Calculated properties

| compound | space group | case | observed | functional | remark | result |
|---|---|---|---|---|---|---|
| hexagonal LaTeCl | P6_3mc | - | - | rev-vdW-DF2 | - | hole mass (harmonic mean over directions) 1.463 m_e; shear modulus (Hill average) 16.81 GPa; Young's modulus (Hill average) 44.59 GPa; elastic constant C11 61.49 GPa; elastic constant C12 31.59 GPa |
| W3IrPt2 | P4/mmm | on the lattice of Nb3IrPt2 | - | rev-vdW-DF2 | - | density of states within about 0.2 eV of the Fermi level 0.783 states/eV per atom |
| trigonal LiAgPbF6 | P312 | - | - | optB88-vdW | - | energy of formation -2.03 eV per atom |
| tetragonal MgHgTe2 | I-42d | 3 GPa | - | HSE06 | without LO-TO splitting | top optical phonon 283 cm⁻¹ |
| bixbyite Ga2O3 | - | 3 GPa | Ga2O3 (C2/m) at ambient pressure: electronic permittivity = 3.7 (from n squared), refractive index = 1.88 (single crystal, at 980 nm, higher of two values) | PBEsol | - | lowest optical phonon at the zone centre (negative if imaginary) 141.5 cm⁻¹; mean electronic relative permittivity 4.280; long-wavelength refractive index (mean over directions) 2.069; birefringence (extraordinary less ordinary index) 0.000 |
| orthorhombic NbPt | Amm2 | - | - | OFR2 | - | volume 16.3 Å³ per atom |
| rhombohedral AuIn2Sn2Sb | R-3m | - | - | r2SCAN | - | lattice constant a 5.425 Å; lattice constant c 18.18 Å; density 8.447 g/cm³; mean distance to the nearest neighbour 2.889 Å |
| tetragonal SrNi2As2 | I4/mmm | - | - | TPSS | - | volume 18.0 Å³ per atom |
| cubic VFe | Pm-3m | - | volume = 12.32 Å³/atom (diffraction) | r2SCAN | doubtful | volume 12.6 Å³ per atom |
| monoclinic MoAs2 | C2/m | -0.8% (001) biaxial strain | - | PET-MAD-S 1.6 (machine-learned potential) | - | energy relative to the unstrained cell 1.674 meV/atom; mean in-plane stress, positive in tension -2.009 GPa |
| GaAs | - | [001]–[110] shear strain: +4.5% | - | GFN1-xTB (tight binding) | - | lowest optical phonon at the zone centre (negative if imaginary) 204.1 cm⁻¹ |
| Ti3Ru4Cu | Pmmm | on the lattice of Ti3Ru4Al | - | r2SCAN | - | computed band gap 0.00 eV |
| orthorhombic MgHf2Pt2 | Immm | - | - | PBEsol | - | resistivity at 300 K 45.1 μΩ cm |
| rhombohedral Li5Br4F | R-3m | - | - | HSE06 | - | density 3.456 g/cm³; mean distance to the nearest neighbour 2.596 Å; lattice constant a 3.725 Å; lattice constant c 44.79 Å; mean distance from the Br site to its 6 nearest neighbours 2.679 Å |
| CaCl2-type RuO2 | - | - | RuO2 (rutile, P42/mnm): band gap = 0 eV (metallic, no gap) | HSE06 | - | computed band gap 0.00 eV |
| 1T-SnSe2 | P-3m1 | [11-20]–[0001] shear strain: +2.25% | - | rVV10 | doubtful: it relaxed to a cell whose proportions differ from the given one's by over 8%; without LO-TO splitting | top optical phonon 221 cm⁻¹ |
| B2 FeSi | - | 9 GPa | FeSi (Pm-3m): a = 2.77 Å (film, X-ray diffraction); FeSi (cubic, P213) at ambient pressure: density = 6.1 g/cm³ (298 K) | r2SCAN | - | lattice constant a 2.700 Å; density 7.078 g/cm³; mean distance to the nearest neighbour 2.339 Å; shortest distance from Fe to its first shell of neighbours 2.339 Å; longest distance from Fe to its first shell of neighbours 2.339 Å; change in volume -3.058 % |
| Nb2CN | Amm2 | - | - | PET-OMat-S (machine-learned potential) | - | energy of formation -0.63 eV per atom |
| corundum-type In2S3 | - | -0.5% (10-10) biaxial strain | unstrained In2S3 (R-3c): a = 6.561, c = 17.57 Å (diffraction); unstrained In2S3 (β, I41/amd): density = 4.63 g/cm³ (300 K) | HSE06 | - | lattice constant c 17.58 Å; density 4.915 g/cm³; mean distance to the nearest neighbour 2.553 Å; shortest distance from In to its first shell of neighbours 2.551 Å; longest distance from In to its first shell of neighbours 2.711 Å; strain normal to the (10-10) plane 0.508 % |
| orthorhombic PdP2O6 | Pmna | - | volume = 13.41 Å³/atom (diffraction) | r²SCANh | - | volume 13.6 Å³ per atom |
| Cd2ZnS2Se | Imm2 | - | - | PBEsol | without LO-TO splitting | top optical phonon 306 cm⁻¹ |
| KCaSb | P4/nmm | - | - | mBJ | - | median energy of the optical transitions 4.062 eV |
| hexagonal AuZn3 | P6_3/mmc | at the lattice parameters of PdZn3 | - | r2SCAN | - | density of states within about 0.2 eV of the Fermi level 0.212 states/eV per atom |
| TaWSe3S | Pm | - | - | HSE06+D3(BJ) | - | volume 18.9 Å³ per atom |